crystal & symmetry & system & experimental value & method & remark & highest optical phonon frequency at Γ [cm-1] \\
\hline
tetragonal BiCuSeO & No. 129 & at 5 GPa & - & DFT (LDA) & without LO-TO splitting & 452 \\
rhombohedral KHgAs$_3$O$_6$ & No. 146 & - & - & MACE-MPA-0 (machine-learned potential) & without LO-TO splitting & 764 \\
tetragonal ordered Ga$_{0.25}$Al$_{0.75}$P$_{0.5}$Sb$_{0.5}$ & No. 115 & - & - & DFT-PBE & without LO-TO splitting & 389 \\
Y2ScAlO6 & P-6m2 & +1% biaxial strain in the (0001) plane, other dimensions held & - & DFT-PBEsol & without LO-TO splitting & 815 \\
tetragonal ordered CdTe$_{0.5}$S$_{0.5}$ & No. 123 & - & - & DFT (LDA) & without LO-TO splitting & 175 \\
rhombohedral ordered Cd$_{0.5}$Zn$_{0.5}$Te & No. 160 & biaxial ε$_∥$ = +2%, (0001) plane & - & PET-OMat-S (machine-learned potential) & without LO-TO splitting & 161 \\
Tl5Cl4I & P4/mmm & - & - & PET-OMAD-S (machine-learned potential) & without LO-TO splitting & 170 \\
rhombohedral ordered Mg$_{0.5}$Zn$_{0.5}$Se & No. 160 & biaxial ε$_∥$ = -0.75%, (0001) plane & - & PET-MAD-S 1.6 (machine-learned potential) & without LO-TO splitting & 306 \\
trigonal ordered LiCl$_{0.5}$Br$_{0.5}$ & No. 156 & - & - & optB88-vdW & without LO-TO splitting & 384 \\
trigonal dicalcium nitride hydride (Ca$_2$NH) & No. 164 & - & - & DFT-PBEsol & without LO-TO splitting & 760 \\
tetragonal strontium dicarbide & No. 139 & - & highest zone-centre phonon = 1847 cm⁻¹ (powder, Raman) & PBEsol+D4 & without LO-TO splitting & 1867 \\
KLiSnN2 & No. 115 & -1% biaxial strain in the (100) plane & - & PET-OMat-S (machine-learned potential) & without LO-TO splitting & 535 \\
orthorhombic yttrium orthoniobate (YNbO$_4$) & No. 65 & - & YNbO4 (M fergusonite (monoclinic), C2/c): highest zone-centre phonon = 815 cm⁻¹ (powder, Raman-active modes only, Raman spectroscopy) & SevenNet-0 (machine-learned potential) & without LO-TO splitting & 742 \\
tetragonal V$_3$PdCu$_3$Zn & No. 99 & - & - & PET-MAD-S 1.6 (machine-learned potential) & without LO-TO splitting & 289 \\
ordered W$_{0.5}$Mo$_{0.5}$S$_2$ & - & two-dimensional (2D) nanosheet & - & DFT-r2SCAN & without LO-TO splitting & 459 \\
hcp cadmium metal & - & at 4 GPa & - & PET-OMat-S (machine-learned potential) & without LO-TO splitting & 146 \\
tetragonal BaAl$_2$HfO$_6$ & No. 121 & - & - & MACE-MPA-0 (machine-learned potential) & without LO-TO splitting & 680 \\
monoclinic InTaS$_2$Se$_2$ & No. 6 & biaxial ε$_∥$ = -0.5%, (100) plane & - & PET-MAD-S 1.6+D3(BJ) (machine-learned potential) & without LO-TO splitting & 336 \\
tetragonal ordered In$_{0.5}$Ga$_{0.5}$Se & No. 123 & - & - & DFT-PBEsol & without LO-TO splitting & 161 \\
trigonal NbTa$_5$C$_6$ & No. 164 & - & - & PET-OMAD-S (machine-learned potential) & without LO-TO splitting & 696 \\
tetragonal VWO$_5$ & No. 107 & - & - & MACE-MPA-0 (machine-learned potential) & without LO-TO splitting & 914 \\
hexagonal ordered W$_{0.5}$Mo$_{0.5}$N & No. 194 & - & - & DFT-PBEsol & without LO-TO splitting & 587 \\
spinel Y2CdS4 & Fd-3m & at 1 GPa & - & DFT-PBEsol & without LO-TO splitting & 340 \\
hexagonal cadmium(II) sulfide (CdS) & No. 186 & in the CdSe lattice & CdS (F-43m): highest zone-centre phonon = 246 cm⁻¹ (film, 4.1 nm, 100 K, in situ resonant Raman) & Stillinger-Weber (force field) & without LO-TO splitting & 349 \\